body-centered cubic Mo was studied in r²SCAN, where its mean density of states in a window of roughly ±0.4 eV centred on EF equals 0.593 states/eV per atom, its Hill shear modulus equals 126.6 GPa, its Young's modulus E in the Hill approximation equals 329.0 GPa, its elastic stiffness constant C11 equals 492.3 GPa, its elastic stiffness constant C12 equals 163.4 GPa and its elastic stiffness constant C44 equals 106.2 GPa. When it is measured, the shear modulus is 125.6 GPa (bcc, polycrystal, 293 K), the Young's modulus is 324 GPa (wire), the C11 is 465 GPa (body-centered cubic, quoted earlier experiment), the C12 is 176 GPa (bcc, single crystal, 298 K) and the C44 is 109 GPa (single crystal, 293 K).
Within BEEF-vdW, ordered Ba0.5Sr0.5Au2AgZn2 (C2/m, No. 12) is found to have a mean density of states in a window of roughly ±0.4 eV centred on EF of 0.376 states/eV per atom.
Within r2SCAN+D3(BJ)-ATM+SOC, IrAlO4 (I41md) is found to have a mean density of states in a window of roughly ±0.4 eV centred on EF of 0.290 states/eV per atom.
Within r²SCAN, AlB2-type HfB2 (P6/mmm) is found to have a mean density of states in a window of roughly ±0.4 eV centred on EF of 0.095 states/eV per atom.
Within TPSS, Au4SnSb (P4mm) is found to have a mean density of states in a window of roughly ±0.4 eV centred on EF of 0.327 states/eV per atom.
As1 In3 S2 (C2/m, No. 12) was studied in HSE06, where its mean density of states in a window of roughly ±0.4 eV centred on EF equals 0.210 states/eV per atom.
Hg1 Pb3 Sn2 Te6 (C2/m, No. 12) was studied in HSE06, where its mean density of states in a window of roughly ±0.4 eV centred on EF equals 0.185 states/eV per atom.
Mo2 Si8 V1 W1 (P4/mmm, No. 123) was studied in HISS, where its mean density of states in a window of roughly ±0.4 eV centred on EF equals 0.172 states/eV per atom.
Pd3Al (I4/mcm) was studied in BEEF-vdW, where its mean density of states in a window of roughly ±0.4 eV centred on EF equals 0.560 states/eV per atom.
Nb2 Pd3 Pt1 Ti6 (I4mm, No. 107) was studied in PBEsol, where its mean density of states in a window of roughly ±0.4 eV centred on EF equals 1.189 states/eV per atom and its highest Γ-point phonon frequency of the simulation cell equals 275.6 cm-1.
Within optB88-vdW, As (C2/m) is found to have a mean density of states in a window of roughly ±0.4 eV centred on EF of 0.128 states/eV per atom and a highest Γ-point phonon frequency of the simulation cell of 256.1 cm-1.
Mo1 N3 Nb2 (P63/mmc, No. 194) was studied in PBEsol, where its mean density of states in a window of roughly ±0.4 eV centred on EF equals 0.367 states/eV per atom, its Hill shear modulus equals 184.1 GPa, its Young's modulus E in the Hill approximation equals 470.0 GPa, its elastic stiffness constant C11 equals 623.8 GPa, its elastic stiffness constant C12 equals 224.0 GPa and its elastic stiffness constant C13 equals 203.0 GPa.
D019 Ti3In was studied in HSE06, where its mean density of states in a window of roughly ±0.4 eV centred on EF equals 0.661 states/eV per atom.
Within PBEsol, Al4 Nb5 Ti1 W2 (I4mm, No. 107) (+2.4% [110]/[001] shear strain) is found to have a mean density of states in a window of roughly ±0.4 eV centred on EF of 0.750 states/eV per atom, a total energy per atom referenced to zero strain of 2.071 meV per atom and a stress in shear of 1.698 GPa.
Within optB88-vdW, Rh10 Sc1 Zr1 (C2/m, No. 12) ([100] axis strained by -2.25%, remaining dimensions unchanged) is found to have a mean density of states in a window of roughly ±0.4 eV centred on EF of 1.116 states/eV per atom.
Within r²SCAN, Al4 Ga2 N5 P1 (P3m1, No. 156) ((11-20) plane strained biaxially by +2.25%) is found to have a mean density of states in a window of roughly ±0.4 eV centred on EF of 0.048 states/eV per atom, a total energy per atom referenced to zero strain of 13.36 meV per atom and an average in-plane stress (σxx + σyy)/2 (tensile > 0) of 7.665 GPa.